Simulation summary

According to r2SCAN meta-GGA, Cs$_{2}$Li$_{4}$PSb (Pmm2) has a computed smallest direct gap of 1.040 eV.
According to DFT (PBEsol), AlC$_{2}$Ta$_{3}$ MAX phase (+0.5% uniaxial strain along [1-100]) (remark: without LO-TO splitting) has a highest zone-center phonon frequency of 706 cm-1.
According to B1WC, GeCu2O4 (C2/c) (+2.4% uniaxial strain along [100]) has a computed band gap of 2.41 eV.
At the MACE-MPA-0 (machine-learned potential) level, BaGa2PbO6 (R-3) shows a bulk modulus of 90 GPa.
At the PET-OMAD-S (machine-learned potential) level, Cd$_{2}$SeTe$_{2}$Zn (C222) shows a formation energy of -0.35 eV/atom.
According to r2SCAN meta-GGA, BaNi$_{2}$Si$_{2}$ (C2/m) has an electron-phonon coupling constant λ of 0.260 and an electrons' mean free path at 300 K of 8.242 nm.
According to vdW-DF-cx, K2NaH2F (Cmcm) has a computed band gap of 3.65 eV.
At the BEEF-vdW level, VPt3 (Pm-3m) shows a net magnetic moment of 0.31 μB/atom. As measured, VPt3 (Pm-3m) has a saturation moment per atom of 0.025 μB (4.2 K, high-field magnetization to 150 kOe).
According to DFT (PBEsol), Heusler Co$_{2}$FeSi (-2.4% uniaxial strain along [001]) has a volume of 10.6 Å³/atom.
At the N12 level, FePd5 (P-62m) shows a volume of 14.4 Å³/atom.
According to HSE06 hybrid DFT, PbSe$_{2}$ (Pa$\bar{3}$) (-1.2% biaxial strain in the (111) plane) has a volume of 31.4 Å³/atom.
At the r2SCAN meta-GGA level, Al2PAs (Pmc21) (at 2 GPa) shows a longest distance from Al to its first shell of neighbours of 2.440 Å and a change in volume of -2.261 %.